Computed values

Q: What does r2SCAN give for Ca2Pd4SiGeSb2 in No. 38 (remark: without LO-TO splitting)?
A: The highest phonon wavenumber at q = 0 (without LO–TO splitting) is 304 cm⁻¹.

Q: What does r2SCAN give for SrYAl4 in No. 119 (remark: without LO-TO splitting)?
A: The highest phonon wavenumber at q = 0 (without LO–TO splitting) is 395 cm⁻¹.

Task: estimate the r2SCAN result for CaBiTe3 in No. 12 (remark: without LO-TO splitting).
Answer: highest phonon wavenumber at q = 0 (without LO–TO splitting) 164 cm⁻¹

Q: What does PET-OMat-S (machine-learned potential) give for HfPtSi in No. 186 (remark: without LO-TO splitting)?
A: The highest phonon wavenumber at q = 0 (without LO–TO splitting) is 322 cm⁻¹.

Q: What does PET-OMat-S (machine-learned potential) give for CoAlGe in P4/nmm (+2% biaxial strain in the (110) plane, other dimensions held) (remark: without LO-TO splitting)?
A: The highest phonon wavenumber at q = 0 (without LO–TO splitting) is 314 cm⁻¹.

Q: What does CHGNet 0.3.0 (machine-learned potential) give for B2Al4P5As in No. 156 (+1.5% biaxial strain in the (0001) plane) (remark: without LO-TO splitting)?
A: The highest phonon wavenumber at q = 0 (without LO–TO splitting) is 679 cm⁻¹.

Q: What does PBEsol give for In2Al5Sb4As3 in No. 160 (remark: without LO-TO splitting)?
A: The highest phonon wavenumber at q = 0 (without LO–TO splitting) is 361 cm⁻¹.

Q: What does HSE06 give for SrMgAu2Zn2 in No. 164 (remark: without LO-TO splitting)?
A: The highest phonon wavenumber at q = 0 (without LO–TO splitting) is 215 cm⁻¹.

Task: estimate the HSEsol result for TaPt2 in No. 71 (remark: without LO-TO splitting).
Answer: highest phonon wavenumber at q = 0 (without LO–TO splitting) 179 cm⁻¹

Task: estimate the r2SCAN result for Sr2ZnCdO2Te2 in No. 8 (remark: without LO-TO splitting).
Answer: highest phonon wavenumber at q = 0 (without LO–TO splitting) 497 cm⁻¹

Task: estimate the PBEsol result for Ca2HgZnTe4 in No. 160 (remark: without LO-TO splitting).
Answer: highest phonon wavenumber at q = 0 (without LO–TO splitting) 230 cm⁻¹

Task: estimate the r2SCAN result for chalcopyrite CuGaSe2 (+1.6% uniaxial strain along [100]) (remark: without LO-TO splitting).
Answer: highest phonon wavenumber at q = 0 (without LO–TO splitting) 243 cm⁻¹
As measured, unstrained CuGaSe2 (I-42d) has a highest zone-centre phonon of 257 cm⁻¹ (polarised infrared reflectivity).